Simulation summary

With r²SCAN, we obtain for a neutral Ir vacancy in Fe2Ir [Cmcm] (Ir-rich) a defect formation energy of 1.9 eV.

With HSE06+D3, we obtain for TlSnBr2F [Imm2, #44] a calculated E_gap of 3.6 eV.

With r2SCAN+U, we obtain for MgTiTeO6 [P4_2nm, #102] a magnetic moment of 0.0 Bohr magnetons per atom.

Calculations on the (331) surface of rock-salt AgF [Fm-3m] with r²SCAN yield a surface formation energy of 0.4 J/m2.

Calculations on Ba2Mn(AsO4)2 [P2_1/c, #14] with r2SCAN+U yield a shear modulus μ of 24 GPa and a modulus of elasticity in tension of 65 GPa.

With r2SCAN+rVV10, we obtain for Ba2Ag2Se3 [R-3m, #166] a volume per atom of 29 Å3/atom.

With r²SCAN, we obtain for ZrPdSi [Pnma] a magnetic moment of 0.0 Bohr magnetons per atom.

With r2SCAN+rVV10, we obtain for K2SnSe3 [Cmce, #64] a volume per atom of 29 Å3/atom.

Calculations on Sr2GeSe4 [Ama2, #40] with evGW0 from r2SCAN yield a smallest direct gap from eigenvalue self-consistent GW0 of 3.59 eV. As measured, it has a band gap of 2.0 eV (optical).

With r2SCAN, against HSE06's band edges, we obtain for a cobalt substitutional on titanium (CoTi) in Pb5Zr3Ti2O15 (PZT 60/40) [Cm, #8] a donor transition level below the conduction band minimum of 3.27 eV, an acceptor ionization energy of 1.01 eV, a depth ΔE of the deepest defect level from the closer of E_c and E_v of 1.91 eV, a defect emission peak energy of 2.07 eV and a classical barrier for nonradiative carrier capture of 1.37 eV.

With r²SCAN, we obtain for Hf3CSb [Cmcm] a bulk modulus K of 153 GPa.

With r²SCAN, we obtain for the (10-11) surface of Zr2InN [P63/mmc] a surface formation energy of 1.6 J/m2.

Calculations on TiNb3C4 [Cmmm, #65] with DFT-LDA yield a bulk modulus K of 322 GPa.

With HSEsol, we obtain for In16SnGe7Te32 [I-4, #82] an E_form of -0.2 eV atom⁻¹.

Calculations on Sr14Sn3As12 [R3, #146] with the study of doping limits (r2SCAN+rVV10, against HSE06's band edges) yield a CBM energy minus n-type Fermi-level pinning energy of 0.51 eV, a Fermi-level limit for hole doping, measured upward from the top of the valence band of -0.40 eV and a doping limit (lesser of n-type and p-type) of -0.40 eV.

Calculations on Y3Cu2Ga [Cmcm, #63] with r²SCAN yield a shear modulus μ of 21 GPa and a modulus of elasticity in tension of 56 GPa.

With the study of doping limits (r2SCAN, against HSE06's band edges), we obtain for CdSnAsP [I2_12_12_1, #24] a CBM energy minus n-type Fermi-level pinning energy of -0.656 eV and a Fermi-level limit for hole doping, measured upward from the top of the valence band of 0.05 eV.

Calculations on HfTi3C4 [Pm-3m, #221] with GGA-PBEsol yield a mass density of 7.29 g/cm³, an energy relative to competing phases of 54 meV/atom and a density of states at the Fermi level of 0.13 per eV per atom.

With HSE06, as a correction to r2SCAN+rVV10, we obtain for the (001) surface of Hg2GeSe4 [I-4] an IP (HSE06) of 5.76 eV and a hybrid-functional (HSE06) electron affinity at the most stable facet of 4.47 eV.

Calculations on Ba2InTaO6 [Fm-3m] with HSE yield a calculated minimum direct band gap of 5.97 eV, a mass density of 7.77 g/cm³ and an energy relative to competing phases of -65 meV/atom.

Calculations on ScGa(BO3)2 [R-3, #148] with r2SCAN+rVV10 yield a magnetic moment of 0.0 Bohr magnetons per atom.

With r2SCANh, we obtain for Ag2SiO3 (silver metasilicate) [P2_12_12_1, #19] a calculated E_gap of 1.9 eV.

Calculations on the (110) facet of Al2SbP [P-4m2, #115] with r²SCAN yield a surface formation energy of 0.9 J/m2.

With r²SCAN, we obtain for the (010) facet of Sn3WO6 [C2/c, #15] a VBM depth below vacuum of 5.3 eV.